With r2SCAN, we obtain for the monoclinic AgAu<sub>5</sub> (13-1) surface [No. 12] a surface energy of 0.89 J/m².
Calculations on the orthorhombic NbRhSi (210) surface [No. 62] with r2SCAN+rVV10 yield a surface energy of 2.73 J/m².
Calculations on the (01-11) surface of Sr2MgH6 [P-3m1] with r2SCAN yield a surface energy of 0.53 J/m².
Calculations on the monoclinic ordered Sc<sub>0.125</sub>Ga<sub>0.875</sub>N (023) surface [No. 8] with r2SCAN+rVV10 yield a surface energy of 2.00 J/m².
Calculations on AlB2-type NbB<sub>2</sub> with the RPA on formation and cohesion (on r2SCAN's orbitals) yield a formation energy by the RPA of -0.74 eV per atom and a cohesive energy by the RPA of 6.79 eV per atom. Experimentally, it has a formation enthalpy of -246.9 kJ/mol (hexagonal) and a cohesive energy of 6.943 eV per atom (derived from formation enthalpy at 298 K).
Calculations on Co2NiGe2 [Pmma] with r2SCAN yield a volume of 12.3 Å³ per atom.
Calculations on the rhombohedral Y<sub>2</sub>Ni<sub>4</sub>Ga<sub>3</sub> (11-29) surface [No. 166] (no spin) with r2SCAN yield a surface energy of 1.34 J/m².
With r2SCAN, we obtain for hexagonal Hf<sub>2</sub>InN [No. 194] a density of 12.05 g/cm³, an energy above competing phases of -27 meV/atom, a cohesive energy of 6.11 eV/atom and a states at Fermi level of 0.36 per eV per atom.
With r2SCAN, we obtain for monoclinic Mn<sub>3</sub>Au<sub>11</sub> [No. 12] an energy of formation of -0.21 eV per atom.
With r2SCAN, we obtain for hexagonal YMnO<sub>3</sub> [No. 185] a volume of 12.3 Å³ per atom. In the lab, YMnO3 (P63cm) shows a volume of 12.37 Å³/atom (180 K, diffraction).
Calculations on tetragonal HfNi<sub>2</sub>Si<sub>2</sub> [No. 139] with r2SCAN yield a volume of 13.3 Å³ per atom.
With r2SCAN, we obtain for the orthorhombic W<sub>3</sub>B (041) surface [No. 63] a surface energy of 3.33 J/m².
With r2SCAN, we obtain for the orthorhombic Hf<sub>3</sub>CN<sub>2</sub> (010) surface [No. 71] (remark: on (010), N next to Hf, H to C and Hf) a barrier to splitting adsorbed NH3 in r2SCAN of 0.81 eV and a transition-state energy for splitting NH3 in r2SCAN of -0.046 eV.
Calculations on Ba2MgTeO6 [Fm-3m] with r2SCAN+U, scaled to measurement yield an energy of Mn²⁺'s emission from r2SCAN+U of 2.25 eV.
With r2SCANh, we obtain for tetragonal Ba<sub>8</sub>CaZn<sub>7</sub>As<sub>8</sub>F<sub>8</sub> [No. 119] a net moment of 0.00 μB per atom.
Calculations on monoclinic Ca<sub>2</sub>TaMoO<sub>6</sub> [No. 14] with HSE06 yield a volume of 12.2 Å³ per atom.